First-principles data

EAM (force field) predicts that NiW2 (space group Fm-3m) (remark: without LO-TO splitting) has a highest Γ-point phonon frequency of 250 1/cm.
MACE-MPA-0 (machine-learned potential) gives β-Co an atomic volume of 10.9 Å³ per atom. Measurements on it find a volume of 11.13 Å³/atom (291 K, diffraction).
MACE-MPA-0 (machine-learned potential) gives La2FeAlO6 (space group #123) (remark: without LO-TO splitting) a highest Γ-point phonon frequency of 592 1/cm.
GGA-PBEsol gives Ge3Sn (space group P3m1) a density ρ of 5.436 g/cc, an average nearest-neighbour interatomic distance of 2.524 Å, a lattice parameter a of 4.168 Å, a lattice parameter c of 13.67 Å and a ⟨d_NN⟩ (Sn site, 4-fold coordination) of 2.603 Å.
GGA-PBEsol gives γ-Zn3P2O8 (space group #14) (+1% uniaxial strain along [010]) a computed bandgap energy of 3.61 eV.
RPBE gives a two-dimensional crystal of WSSe (+2% uniaxial strain in its plane, at right angles to a shortest lattice vector) a directionally averaged hole effective mass (harmonic mean) of 0.416 m_0.
GGA-PBE gives cubic antiperovskite Ca3SbN (+1% uniaxial strain along [110]) a wavenumber of the lowest-lying optical phonon at the Brillouin zone centre (negative if imaginary) of 100.3 1/cm.
PET-OMat-S (machine-learned potential) gives V3AlC2 (space group #194) an atomic volume of 11.1 Å³ per atom.
GGA-PBEsol predicts that AlPO4 (space group P3121) (at 15 GPa) has an atomic volume of 10.0 Å³ per atom. When AlPO4 (P-43n) at ambient pressure is measured, the volume is 20.21 Å³/atom (20 K, diffraction).
GGA-PBEsol predicts that AgSbOS (space group P3m1) has an electronic DOS in a window of about ±0.4 eV centered on the Fermi energy of 0.269 states/eV per atom.
GGA-PBEsol predicts that LaGa2 (space group #191) has an atomic volume of 23.1 Å³ per atom. Experiment gives it a volume of 23.71 Å³/atom (diffraction).
HSE06+D3(BJ) gives a two-dimensional crystal of BiPN2F2 a computed E_g^dir of 3.713 eV.
GGA-PBE predicts that CsAgO (space group #139) (started as I-4m2) has a ΔE_f of -0.75 eV per atom.
GGA-PBEsol predicts that willemite-II Si3N4 has a static relative permittivity of 9.5. When Si3N4 (amorphous) is measured, the static permittivity is 7.5 (298 K).
HSE06@PBE gives NaTaN2 (space group R-3m) (+4.5% biaxial strain in the (0001) plane) a computed bandgap energy of 2.60 eV.
DFT-LDA predicts that zinc-blende ZnS (space group #216) (+2.4% biaxial strain in the (001) plane, other dimensions held) has a computed E_g^dir of 1.845 eV. Measurements on unstrained ZnS (zincblende, F-43m) find a band gap of 3.54 eV (300 K, direct).
GGA-PBEsol gives InGaO3 (space group #62) an atomic volume of 10.6 Å³ per atom. Measurements on InGaO3 (P63/mmc) find a volume of 11.42 Å³/atom (diffraction).
TPSS gives Ga3AlAs4 (space group #156) (+1.5% uniaxial strain along [0001], other dimensions held) a computed E_g^dir of 0.622 eV. In the lab, Ga0.75Al0.25As (alloy, F-43m) shows a band gap of 1.81 eV (film, 300 K, direct, reflectivity).
GGA-PBE predicts that BiInO3 (space group #62) (+2% biaxial strain in the (001) plane) has an atomic volume of 14.5 Å³ per atom. Experimentally, unstrained BiInO3 (Pnma) has a volume of 13.99 Å³/atom (diffraction).
GGA-PBE gives rock-salt TiN (space group Fm-3m) an atomic volume of 9.6 Å³ per atom. In experiments on it, the volume is 9.51 Å³/atom (diffraction).
GGA-PBE gives a two-dimensional crystal of MnBi2S2Te2 (remark: doubtful) a conduction band minimum below the vacuum level of 3.85 eV.
GGA-PBE gives C15 TiCo2 an electronic DOS in a window of about ±0.2 eV centered on the Fermi energy of 1.392 states/eV per atom and a highest spin moment of any atom of 0.683 μ_B.
MACE-MPA-0 (machine-learned potential) gives Ba2TiRuO6 (space group #123) (remark: without LO-TO splitting) a highest Γ-point phonon frequency of 609 1/cm.
r2SCAN meta-GGA gives MgMnVO4 (space group #63) a total magnetic moment per atom of 0.57 μB per atom.
GGA-PBEsol gives HfZrSi4 (space group Pmma) (+1% biaxial strain in the (010) plane, other dimensions held) an electronic DOS in a window of about ±0.4 eV centered on the Fermi energy of 0.256 states/eV per atom.
MACE-MPA-0 (machine-learned potential) predicts that TiMo (space group #221) has a ΔE_f of -0.04 eV per atom.
PET-MAD-S 1.6 (machine-learned potential) gives orthorhombic tridymite (SiO2) (space group #20) (+2% biaxial strain in the (001) plane) a ΔE vs. the undeformed cell of 2.239 meV atom⁻¹ and an average in-plane stress (tensile positive) of 1.314 GPa.
GGA-PBEsol predicts that GdYbAl2O6 (space group P-3m1) (at 2.5 GPa) has an atomic volume of 11.5 Å³ per atom.
GGA-PBE predicts that BaSrHf2O6 (space group #123) has a CBM effective mass of 0.49 m_0.
PBE+D3(BJ) predicts that Sn2SSe2Te (space group #156) has a density ρ of 5.944 g/cc, an average nearest-neighbour interatomic distance of 2.774 Å, a lattice parameter a of 3.823 Å, a lattice parameter c of 12.25 Å and a ⟨d_NN⟩ (Sn site, 6-fold coordination) of 2.914 Å.
TPSS predicts that ZrTi3Nb2N6 (space group #123) has an electronic DOS in a window of about ±0.4 eV centered on the Fermi energy of 0.433 states/eV per atom.
HSE06@PBE predicts that SnSi2O6 (space group C2) (-1.6% biaxial strain in the (001) plane) has a computed E_g^dir of 5.293 eV.